DFT results

PdKCsCl4 (space group Pmmm, orthorhombic) was studied in B3PW91, where its calculated lowest direct bandgap equals 3.532 eV. Within DFT (PBEsol), Cs2Te5 (space group C2/m) is found to have a calculated energy band gap of 0.20 eV. In the lab, KPO3 (Pnma) shows a volume of 17.11 Å³/atom (diffraction). KPO3 (potassium metaphosphate) (space group R3m, rhombohedral) was studied in DFT (r2SCAN), where its average volume per atom equals 16.5 A^3/atom. ordered NaBeAs0.25P0.75 (space group Imm2, orthorhombic) was studied in HSE12 (remark: without LO-TO splitting), where its highest phonon wavenumber at q = 0 (without LO–TO splitting) equals 682 cm^-1. AgTiZr (space group I4mm, tetragonal) (-1% strain applied along the [100] axis) was studied in DFT (PBEsol), where its average volume per atom equals 18.5 A^3/atom. Hf2BiKO6 (space group P4mm, tetragonal) was studied in hybrid DFT (HSE06), where its conduction-band effective mass equals 1.30 mₑ. LaBa2AsO6 (space group Fm-3m, cubic) was studied in DFT-LDA (remark: doubtful: it includes the strain energy of another functional's geometry), where its E_form equals -2.86 eV per atom. Within PET-OMAD-S (machine-learned potential), In6NP2As3 (space group P3m1, trigonal) (+2% (0001) biaxial strain, out-of-plane dimension fixed) (remark: without LO-TO splitting) is found to have a highest phonon wavenumber at q = 0 (without LO–TO splitting) of 491 cm^-1. ordered Rb0.5Na0.5SnCl3 (space group R3, rhombohedral) was studied in PET-MAD-S 1.6 (machine-learned potential), where its E_form equals -1.56 eV per atom. Within DFT (PBEsol), In2AgCuSe2Te2 (space group P1, triclinic) is found to have a Hill-averaged shear modulus GH of 17.54 GPa, an isotropic Young's modulus in the Voigt–Reuss–Hill (VRH) scheme of 47.35 GPa, a Poisson's ratio (Hill) of 0.350, an isotropic aggregate VP of 3.566 km s⁻¹, a polycrystalline shear wave velocity of 1.714 km s⁻¹ and a Debye temperature from elastic constants of 188.2 K. V6CN5 (space group Amm2) (on the lattice of Ta6CN5) was studied in N12, where its calculated energy band gap equals 0.00 eV. NiPdFe (space group I4mm, tetragonal) was studied in DFT (PBEsol), where its average volume per atom equals 12.2 A^3/atom. Within SOGGA, ordered SnS0.2Se0.6Te0.2 (space group I4mm, tetragonal) is found to have an average volume per atom of 26.4 A^3/atom. CaPtAs2O8 (space group C2/m) was studied in DFT (r2SCAN), where its low-frequency dielectric constant equals 15.7. Within DFT (PBEsol), PdCu2Ti3 (space group P4/mmm, tetragonal) (using the Ti3Ir2Pd cell parameters) is found to have an electronic density of states near the Fermi level (within about 0.2 eV) of 1.440 states/eV per atom, a directionally averaged bare plasma frequency of 4.523 eV, an in-plane Drude plasma frequency of 5.258 eV, a Drude ħω_p (c-axis component) of 2.465 eV, a direction-averaged ρλ of 7.524 10⁻¹⁶ Ω m² and a bulk resistivity × MFP, basal plane of 5.641 10⁻¹⁶ Ω m². Mn3CuN (manganese copper nitride) (space group P-4m2, tetragonal) was studied in DFT (PBEsol), where its net spin moment equals 0.00 μ_B/atom. Within r2SCAN0, LiBSe2 (space group I-42d, tetragonal) (under 4.5 GPa) is found to have a calculated energy band gap of 3.42 eV. Within DFT (r2SCAN), ordered SrSe0.25S0.75 (space group Pm-3m, cubic) is found to have a direction-averaged hole mass mh (harmonic mean) of 0.527 mₑ, a highest zone-center phonon frequency of the computed cell of 204.0 cm^-1 and an energy of mixing ΔE_mix (reference states: SrS and SrSe, both in space group Fm-3m) of 10.94 meV/atom. SrAgO2 (space group P4/mmm) (+1.6% uniaxial strain along [001], other dimensions held) was studied in DFT (r2SCAN), where its electronic density of states near the Fermi level (within about 0.2 eV) equals 0.150 states/eV per atom, its mean Fermi speed equals 8.539 10⁵ m/s, its strain energy equals 1.640 meV/atom and its σ (uniaxial, tension positive) equals 2.176 GPa. Within DFT (r2SCAN), LiAlO2 (lithium metaaluminate) (space group I-42d, tetragonal) (remark: without LO-TO splitting) is found to have a highest phonon wavenumber at q = 0 (without LO–TO splitting) of 773 cm^-1. VW (space group P4/nmm) was studied in revTPSS, where its electronic density of states near the Fermi level (within about 0.2 eV) equals 0.856 states/eV per atom and its mean Fermi speed equals 5.093 10⁵ m/s. Within rSCAN, PtTiO4 (space group I41md, tetragonal) (using the SnPtO4 cell parameters) is found to have a calculated energy band gap of 0.80 eV. Within SevenNet-0 (machine-learned potential), CsLiSO4 (caesium lithium sulphate) (space group F-43m, cubic) is found to have a bulk elastic modulus of 37 GPa. Within optPBE-vdW, GeC (germanium carbide) (space group Ama2, orthorhombic) is found to have an E_form of 0.78 eV per atom. Within DFT (r2SCAN), K2GaF5 (space group P4/mmm) is found to have a low-frequency dielectric constant of 6.1. Within r2SCAN+D3(BJ), P2OS2 (space group Cmc21, orthorhombic) (using the As2OS2 cell parameters) (remark: without LO-TO splitting) is found to have a highest phonon wavenumber at q = 0 (without LO–TO splitting) of 1161 cm^-1. Within DFT (r2SCAN), Cd5ZnSe2S2Te2 (space group Cm) is found to have an average volume per atom of 28.6 A^3/atom. Within PBEsol on HSE06 bands + spin-orbit coupling, Zn2SiO4 (zinc orthosilicate) (space group I-42m, tetragonal) (-0.5% strain applied along the [001] axis) is found to have an orientation-averaged electron mobility at room temperature of 91.01 cm²/(V s), a μe along the stress axis at room temperature of 91.88 cm²/(V s) and an average electron mobility perpendicular to the stress at room temperature of 90.58 cm²/(V s). Within PET-OMat-S (machine-learned potential), GeSi5 (space group I-4m2, tetragonal) is found to have an average volume per atom of 20.9 A^3/atom. TlMgCsF4 (space group I4mm, tetragonal) was studied in DD-r2SCANH+SOC, where its calculated lowest direct bandgap equals 7.019 eV. CuMgTe2 (space group Amm2, orthorhombic) was studied in DFT-LDA, where its average volume per atom equals 22.9 A^3/atom. L11 PtPd (space group R-3m) was studied in MACE-MPA-0 (machine-learned potential), where its average volume per atom equals 15.5 A^3/atom.